Benchmark for W2As3 (C2/m)

Band gap. Calculations give 0.00 eV with PBEsol, 0.00 eV with r2SCAN, 0.00 eV with r2SCAN+rVV10, 0.00 eV with rSCAN, 0.00 eV with EV93 and 0.00 eV with PBE. Experiment gives 0 eV (metallic, no gap).